Crystal, Space group, Case, Theory, Remark, Result, observed
Ga₂BiScO₆, "R3, No. 146", -, PBEsol, -, enthalpy of formation -2.15 eV per atom, -
monoclinic InSe, C2/m, "sheet, 2 layers", PET-OMAD-S+D3(BJ) (machine-learned potential), -, cleavage energy Ecl 0.85 J m⁻², -
ordered Sn₀.₅Si₀.₅C, "R3m, No. 160", -, PBE, -, GH 114.0 GPa; VRH-averaged elastic modulus E 275.7 GPa; elastic stiffness constant C11 323.4 GPa; elastic stiffness constant C12 79.88 GPa; elastic stiffness constant C13 58.38 GPa; elastic stiffness constant C33 382.7 GPa, -
RuSi2, Fm-3m, -, r2SCAN, -, cell volume per atom 14.9 Å³/atom, -
zinc-blende Si₀.₅Ge₀.₅, "F4̄3m, No. 216", "(110)-oriented surface, H-passivated thin film, t = 3.9 Å", PW91, doubtful: it includes the strain energy of another functional's geometry, E_surf with the bulk solid and H₂ molecules as reference states 0.189 J m⁻², -
Al₄Ti, "R3̄m, No. 166", "(112̄0)-oriented surface, 7.3 Å thin film", PET-OMAD-S (machine-learned potential), -, surface energy 1.38 J m⁻², -
Hf₃CN₂, "C2/m, No. 12", "neutral V_Hf (site 2 of 2), 30 atoms per supercell, pure elements as reference", SevenNet-l3i5 (machine-learned potential), -, formation energy 3.46 eV, -
AgLaOS, "P4/nmm, No. 129", "(100)-oriented surface, 4.1 Å thin film", MACE-MPA-0 (machine-learned potential), -, surface energy 0.61 J m⁻², -
Al₃BAs₄, "R3m, No. 160", "(112̄0)-oriented surface, 5.8 Å thin film", LDA, -, electron affinity χ 4.84 eV, -
SnSi₅, "P3̄m1, No. 164", "neutral V_Si (site 5 of 5), 36-atom host supercell", vdW-DF-C09, -, density of states N(E) averaged over approximately EF ± 0.4 eV 0.171 states/eV per atom, -
CoSi, -, "thin (110)-oriented layer, thickness ≈ 10 Å", LDA, doubtful, work function φ 5.06 eV, -
In₂SbI, "P6₃mc, No. 186", "isolated sheet, 3 monolayers", r2SCAN, doubtful, electron affinity χ 3.77 eV, -
SnInAu₂, "Pmn2₁, No. 31", "(100)-oriented surface, 6.1 Å thin film", r2SCAN, -, work function φ 4.32 eV, -
Si₆C₅Ge, "Pmm2, No. 25", "B_C (site 3 of 3), 10% B-doped", GFN1-xTB (tight binding), -, density of states N(E) averaged over approximately EF ± 0.4 eV 0.090 states/eV per atom, -
HfZrC2, R-3m, "Mo substituting for Zr, under +1% of biaxial strain in the (0001) plane ({111} on the underlying cubic axes), 1 in 8", AM05, doubtful: it includes the strain energy of another functional's geometry, substitution energy 2.04 eV, -
ordered Sb₂Se₁.₅Te₁.₅, "Cm, No. 8", "isolated sheet, 3 monolayers", LDA, doubtful, electron affinity χ 4.66 eV, -
Sc2O3, R-3c, "(10-11) surface, 4.4 Å film", WC, -, electron affinity χ 1.85 eV, -
chalcopyrite InAgSe₂, -, -, PBEsol, -, length of lattice vector a 6.065 Å; length of lattice vector c 11.88 Å, "a = 6.102, c = 11.69 Å (chalcopyrite, 298 K)"
orthorhombic VCrO₄, "Cmcm, No. 63", "(110)-oriented surface, 4.6 Å thin film", PBE, -, electron affinity χ 6.13 eV, -
FeMn, Pm-3m, -, PBEsol, -, length of lattice vector a 2.773 Å, -
PbCs₂GeI₆, "P4/m, No. 83", -, PET-MAD-S 1.6 (machine-learned potential), -, GH 8.42 GPa; VRH-averaged elastic modulus E 21.70 GPa; ω_max(Γ) of the simulation cell 120.2 cm^-1; Poisson's ratio (Hill) 0.288; polycrystalline P-wave velocity 2.444 km/s; transverse elastic wave velocity in the polycrystal 1.334 km/s, -
ordered In₀.₅Ga₀.₅S, "R3m, No. 160", "neutral V_S (next to 3 Ga), 28-atom host supercell", HSE06@PBE, -, calculated maximum gap around the Fermi energy 1.309 eV; calculated occupied-unoccupied gap 1.309 eV, -
CoCu, P63/mmc, -, MEAM (force field), -, lowest optical phonon frequency at Γ (imaginary shown as negative) 86.43 cm^-1, -
ordered Sn₀.₅Ge₀.₅, "P3̄m1, No. 164", -, rev-vdW-DF2, doubtful: it includes the strain energy of another functional's geometry, enthalpy of formation 0.14 eV per atom, -
NbSiC₂, "P3m1, No. 156", -, PBE, -, cell volume per atom 12.4 Å³/atom, -
AlAg₃, "Pmmn, No. 59", "(100)-oriented surface, 4.6 Å thin film", LDA, doubtful: it includes the strain energy of another functional's geometry, surface energy 1.26 J m⁻², -
PdCoFe₂, "P4/mmm, No. 123", "(110)-oriented surface, 5.7 Å thin film", PBEsol, -, work function φ 4.87 eV, -
CoNiCu, I4mm, "(110) surface, 7.1 Å film", r2SCAN, -, work function φ 4.56 eV, -
ordered NiS₀.₅Se₀.₅, "P4mm, No. 99", "isolated sheet, 2 monolayers", rev-vdW-DF2, -, calculated band-gap energy 0.00 eV, -
bcc Mo, -, "(111)-oriented surface, 12.8 Å thin film", PBE, -, surface energy 3.06 J m⁻², "Mo (bcc, Im-3m): mean surface energy = 2.2 J/m²"
akimotoite (MgSiO₃), "R3̄, No. 148", "(101̄1)-oriented surface, 15.6 Å thin film", rigid-ion Morse (force field), -, surface energy 1.70 J m⁻², -
zinc-blende BP, "F4̄3m, No. 216", -, r2SCAN, -, calculated maximum gap around the Fermi energy 1.437 eV; calculated occupied-unoccupied gap 1.437 eV, band gap = 2.1 eV